DFT results

InAl$_2$AsSb$_2$ (No. 8) by r2SCAN (remark: doubtful) → directionally averaged hole effective mass (harmonic mean) 0.172 m0
4H-SiC (P63mc) by SCAN → computed width of the largest electronic gap close to E$_F$ 2.596 eV, computed HOMO-LUMO energy gap ΔE$_{HL}$ 2.596 eV; vs measured: band gap = 3.23 eV (4H, indirect)
MgSnGeSiN4 (P1) by PBE → cell volume per atom 12.9 Å^3/atom
Ti4NbN5 (C2/m), neutral N vacancy (next to 1 Nb and 5 Ti), 30-atom cell, from the pure elements by PET-MAD-S 1.6 (machine-learned potential) → formation energy E$_f$ 2.26 eV
ScInF6 (R-3), (10-10) surface, 8.1 Å film by PBE (remark: doubtful: the cells may differ in a second way, such as a distortion that only some of them made, so their differences needn't come from the stated change) → computed direct gap E$_g$,dir 3.787 eV
AlCu (No. 12) by PBE (remark: doubtful) → density of electronic states g(E) within roughly 0.4 eV on either side of the Fermi level 0.336 states/eV per atom
ScZr$_2$C$_3$ (No. 139), (001) face, slab thickness = 20.8 Å by rev-vdW-DF2 (remark: doubtful: it includes the strain energy of another functional's geometry) → surface energy per unit area 1.94 J/m2
ZrNbN2 (Pmma), O substituting for N (next to 2 Nb and 4 Zr), 12.5% O by WC → density of electronic states g(E) within roughly 0.4 eV on either side of the Fermi level 0.361 states/eV per atom
RbAuO2 (Cmcm) by HSE06@PBE → computed bandgap energy 3.37 eV
WC-type NbN (No. 187) by PBEsol → cell volume per atom 10.6 Å^3/atom; vs measured: volume = 10.44 Å³/atom (diffraction)
Rh$_3$Se$_8$ (No. 148) by PBEsol → formation enthalpy -0.44 eV/atom
YTiGe (No. 129), (100) face, slab thickness = 4.0 Å by PBEsol → density of electronic states g(E) within roughly 0.2 eV on either side of the Fermi level 1.791 states/eV per atom
Cr$_2$SbBr$_2$I (No. 25) by r2SCAN → degree of spin polarisation around E$_F$ 81.87 %, maximum site-projected spin moment 3.659 Bohr magnetons
Ga2AsN (Cm) by PBEsol → formation enthalpy -0.27 eV/atom
Hf$_2$S$_3$Se (No. 156), neutral Se vacancy (V$_\text{Se}$), 24 atoms/cell by LDA (remark: doubtful) → density of electronic states g(E) within roughly 0.4 eV on either side of the Fermi level 0.318 states/eV per atom
TaP (No. 187), (11-20) face, slab thickness = 6.6 Å by PET-OMat-S (machine-learned potential) → surface energy per unit area 2.35 J/m2
WMoGeSi3 (Amm2), (010) surface, 6.8 Å film by r2SCAN → workfunction 4.29 eV
hexagonal GeO$_2$, In substituting for Ge (In$_\text{Ge}$), site fraction 1/9 by LDA (remark: doubtful: it includes the strain energy of another functional's geometry) → substitution energy E$_{sub}$ 3.08 eV
GaAlSbBi (No. 160), (11-20) face, slab thickness = 9.0 Å by HSE06+D3(BJ) → ionization potential (IP) 4.73 eV
W3GeSi5 (Fmm2) by PBEsol → cell volume per atom 13.6 Å^3/atom
HfMoCN (P3m1), neutral Mo vacancy, 36-atom cell by PBE → average outward breathing displacement of the defect's nearest neighbours 0.103 Å, largest atomic shift in the host crystal 0.147 Å
IrCuAl$_4$ (No. 97) by r2SCAN → density of electronic states g(E) within roughly 0.4 eV on either side of the Fermi level 0.370 states/eV per atom
SnSSe, atomically thin sheet by HSE06 → computed width of the largest electronic gap close to E$_F$ 1.665 eV, computed HOMO-LUMO energy gap ΔE$_{HL}$ 1.665 eV
Sn$_3$GeS$_4$Se$_4$ (No. 164), neutral Sn vacancy (V$_\text{Sn}$) (next to 3 S and 3 Se), 36-atom supercell, referenced to the pure elements by r2SCAN+D3(BJ) → formation energy E$_f$ 2.20 eV